First-principles data

Calculations on NiC2N2Se2 (C2/m) with r2SCANh yield a calculated band gap of 2.05 eV.
Calculations on CaNiCuSi2 (I-4m2) with PET-OMat-S (machine-learned potential) yield an isotropic shear modulus μ (Hill approximation) of 53.18 GPa, a Young's modulus (Voigt–Reuss–Hill average) of 135.2 GPa, an elastic tensor component C11 of 173.6 GPa, an elastic tensor component C12 of 40.86 GPa, an elastic tensor component C13 of 73.17 GPa and an elastic tensor component C33 of 169.6 GPa.
With DFT-HSE06, we obtain for Au3SbSe4 (P-43m) a V/N of 23.6 Å^3/atom.
With PET-OMat-S (machine-learned potential), we obtain for LaCuZnGa2 (I-4m2) (remark: without LO-TO splitting) a highest Γ-point phonon frequency of 206 cm-1.
In the lab, MgZnO2 (alloy, P63mc) shows a band gap of 4.5 eV (film). With DD-r2SCANH, we obtain for MgZnO2 (P-4m2) (at 5 GPa) a calculated lowest direct band-gap energy E_dir of 5.024 eV.
With DFT-r2SCAN, we obtain for ordered K0.5Na0.5Mg0.25Zn0.75P (Fmm2) (+3% uniaxial strain along [100]) a V/N of 21.8 Å^3/atom.
Calculations on AlBNAs (R3m) with DFT-r2SCAN yield a m_e* of 0.35 mₑ.
With DFT-PBEsol, we obtain for CaMg3As2N6 (P1) a speed of sound (longitudinal, polycrystalline) of 7.483 km s⁻¹, a transverse sound velocity v_t of the polycrystalline aggregate of 4.089 km s⁻¹ and a Debye temperature from elastic constants of 581.5 K.
With DFT-r2SCAN, we obtain for Al5P2AsSb2 (R3m) an a-axis lattice constant of 4.095 angstrom, a lattice parameter c of 50.36 angstrom, a crystallographic density D_x of 3.511 g/cm3, a mean nearest-neighbor separation of 2.464 angstrom, a distance from aluminum to the closest atom in its first coordination shell of 2.374 angstrom and a d_max from Al to its first coordination shell of 2.658 angstrom.
Calculations on Y3NiLi2Al3 (P-62m) with DFT-PBEsol yield a calculated band gap of 0.00 eV.
With DFT-HSE06, we obtain for RaMgPH (P3m1) (+1% biaxial strain in the (0001) plane) a V/N of 22.8 Å^3/atom.
Calculations on ScAl5N6 (P31m) with DD-RSH-CAM yield a calculated lowest direct band-gap energy E_dir of 5.948 eV.
With DFT-HSE06, we obtain for TaNbBi2 (Pmm2) (-2% biaxial strain in the (010) plane) a V/N of 22.1 Å^3/atom.
Calculations on Ti3WC3N (R3m) with PET-OMat-S (machine-learned potential) yield a formation energy of -0.91 eV atom⁻¹.
In experiments on CaAlSiN3 (alloy, Cmc21), the band gap is 5.0 eV. With vdW-DF-cx, we obtain for CASN (P2_1) a calculated band gap of 3.35 eV.
With DFT (LDA), we obtain for ordered Mg0.5Hg0.5S0.25Te0.75 (R3m) (remark: doubtful: it includes the strain energy of another functional's geometry) a formation energy of -0.51 eV atom⁻¹.
With rVV10, we obtain for NbW2S4Te2 (Cm) (at 3 GPa) a DOS near E_F (about ±0.2 eV) of 0.442 states/eV per atom.
Calculations on Ru2PtNi (Cmmm) (+2.4% biaxial strain in the (100) plane) with DFT (LDA) yield a DOS near E_F (about ±0.2 eV) of 1.518 states/eV per atom, an average v_F of 3.445 10⁵ m/s, a strain energy of 22.63 meV atom⁻¹ and an average in-plane stress (σ_xx + σ_yy)/2 (tensile > 0) of 11.42 GPa.
Calculations on Hg5Sn3Se8 (R-3m) with r2SCAN+rVV10 (remark: doubtful: it includes the strain energy of another functional's geometry) yield a formation energy of -0.28 eV atom⁻¹.
Calculations on CaAg2Se2 (P-3m1) with DFT-r2SCAN (remark: without LO-TO splitting) yield a highest Γ-point phonon frequency of 192 cm-1.
Calculations on In2Al2N3As (Pm) (-3% biaxial strain in the (001) plane) with DFT-PBEsol yield a min. optical phonon freq. at Γ (imag. as negative) of 52.81 cm-1.
Calculations on V2AlC MAX phase (P63/mmc) (+1.5% uniaxial strain along [1-100]) with PBEsol+DMFT yield a highest long-lived on-site d-electron moment in the paramagnetic (PM) phase of 0.145 μ_B, a highest instantaneous on-site magnetic moment of the d electrons of 1.792 μ_B and a ratio of the quasiparticle effective mass to the band mass of 1.218.
Calculations on ordered In0.25Al0.75P0.5Sb0.5 (Cm) with RS-DDH yield a calculated band gap of 1.55 eV.
Calculations on Ga6P3As2Sb (Pmm2) with DFT-PBEsol yield a formation energy of -0.30 eV atom⁻¹.